DFT results

According to LDA, a slab model of the (001) surface of VFe₂Pt₂ (approximately 8 Å in thickness, {110}-oriented in the parent tetragonal frame, iridium in place of the outermost platinum) (remark: doubtful) has a net magnetic moment of 0.88 μB/atom.

At the HSE06 level, Ca₃CoMnO₆ [R3̄c] shows a theoretical band gap of 3.23 eV. Measurements on Ca3CoMnO6 (R-3c) find a band gap of 1.73 eV (film, UV-visible absorption).

At the PBEsol level, Y₃CuAg₂ [P4/mmm] shows a volume of 22.0 Å³/atom.

At the PBEsol level, the (100) Y₃Cu₂ surface [Cmmm] (slab thickness = 8.9 Å) shows a work function of 3.24 eV.

At the PET-MAD-S 1.6 (machine-learned potential) level, Na₈Mo₂N₄S₃O [P1] (remark: doubtful: the cell and its end members may not have kept one structure) shows an energy of mixing from Na4MoN2O2 and Na4MoN2S2 in the P-1 structure of 13.73 meV/atom.

At the r²SCAN+rVV10 level, a freestanding sheet of SnGeSe₃ [P2₁/c] (2 ML) shows a mean distance to the nearest neighbour of 2.432 Å, a height between the outermost atoms of 15.01 Å and a mean spacing of the layers of 7.346 Å.

At the r²SCAN+SOC level, BaIr2 [P4332] shows a volume of 25.6 Å³/atom.

At the TM level, Hf₃Sc₃Ru₄Ga₂ [I4/mmm] shows a volume of 17.0 Å³/atom.

At the PBEsol level, ScTaO4 [Cmmm] (remark: doubtful) shows a mean electron effective mass of 0.82 m_e.

According to r²SCAN+D3(BJ)-ATM+SOC, Si_Al in La₄AgZn₂Al [R3̄m] (1-in-4 replacement) has a density of states within about 0.4 eV of the Fermi level of 0.900 states/eV per atom.

According to PBEsol, the (100) Mg₂ZnSSe₂ surface [Cmc2₁] (slab thickness = 12.3 Å) has an electron affinity of 3.52 eV.

At the PBEsol+DMFT level, V₅S₈ (pentavanadium octasulfide) [C2/m] shows a largest lasting moment of a d shell in the paramagnet of 2.094 μB, a largest instantaneous moment of a d shell of 2.482 μB and a mass enhancement of the quasiparticles of 2.354.